Simulation summary

A sheet of 1T-TaS2 [P-3m1] (1 layer) was studied in DFT-LDA, where its work function equals 5.13 eV. Measurements on TaS2 (P-3m1) find a work function of 5.2 eV.